Computed values

Ba<sub>3</sub>Te<sub>7</sub>Zr<sub>2</sub> in I4/mmm, #139
functional: GGA-PBE
calculated band gap: 0.00 eV

ordered Ta<sub>0.5</sub>Nb<sub>0.5</sub>As<sub>0.5</sub>P<sub>0.5</sub> in Imm2, #44, -0.5% equibiaxial strain in (100)
functional: GGA-PBE
calculated band gap: 0.00 eV

B1 SrTe
functional: GW (G0W0 from PBEsol)
calculated band gap: 2.72 eV
expt.: smallest direct gap = 3.6 eV (optical spectroscopy)

C<sub>3</sub>Si in P-4m2, #115, +4.5% equibiaxial strain in (001)
functional: HSE
calculated band gap: 2.51 eV

YLiS2O8 in Amm2
functional: PBE0@PBE
calculated band gap: 7.95 eV

BeAl in R-3m
functional: revPBE
calculated band gap: 0.00 eV

ilmenite-type MgO<sub>3</sub>Sn
functional: HSE06@PBE
calculated band gap: 4.14 eV
expt.: MgO3Sn (phase not stated): optical gap = 3.38 eV (film, direct allowed, spray-deposited from 1:1 Mg:Sn solution, annealed at 500 C, Tauc plot)

IrCoGeSi in P21, +3% biaxial strain in the (001) plane
functional: GGA-PBE
calculated band gap: 0.00 eV

Si3GeSn2 in Imm2, -1.5% uniaxial strain along [010]
functional: PW91+SOC
calculated band gap: 0.00 eV

Na5Cl4Br in I4/mmm, on the lattice of Ag5Cl4Br
functional: PBE+D3(BJ)
calculated band gap: 5.14 eV

ScPb2TaO6 in Pmm2, +2% uniaxial strain along [001]
functional: r²SCAN
calculated band gap: 2.93 eV

YSc2N3 in I4/mmm
functional: LDA
calculated band gap: 0.00 eV